Computed values

formula; space group; system; observed; functional; volume [Å³/atom]
Cd₃Zn₂Al; Cmmm, orthorhombic; -; -; PET-OMAD-S (machine-learned potential); 18.7
β-tin(IV) nitride; P6₃/m, hexagonal; -; -; PBEsol; 16.6
MgSc₂Pd₃; P4/mmm, tetragonal; +1.2% uniaxial strain along [110]; -; PET-OMat-S (machine-learned potential); 17.7
marcasite-type iron diselenide; -; -; volume 16.58 Å³/atom (diffraction); PET-OMAD-S (machine-learned potential); 15.9
Al3PSb2; P3m1; at 1.5 GPa; -; PBEsol; 25.4
SbTaO4; Pnc2; -; SbTaO4 (Pnna): volume 13.37 Å³/atom (diffraction); PBEsol; 13.3
SrCaPt₂Cd; Imm2, orthorhombic; -; -; SCAN+rVV10; 23.0
RbYTe₂; P-3m1, trigonal; -; -; PBEsol; 36.4
Ca₄Po₃Te; Pm-3m, cubic; -; -; PBEsol; 33.0
LiCuAl2Se4; I-42m; -; -; sX-LDA; 21.3
CsAu₂PSe₄; I222, orthorhombic; at 1.5 GPa; -; SOGGA; 26.8
Ag3Cu; Pmm2; -; -; HSE06; 16.5
CaSbO₂Cl; P2₁/m, monoclinic; +2% biaxial strain in the (001) plane; -; PBEsol; 19.1
TiMoSi₃C₅; P3m1, trigonal; -; -; PET-OMat-S (machine-learned potential); 11.5
TiZr2Zn3; P4/mmm; -; -; r²SCAN; 17.3
PNO₂F₆; Cmmm, orthorhombic; at 1.5 GPa; -; HSE06+D3; 11.3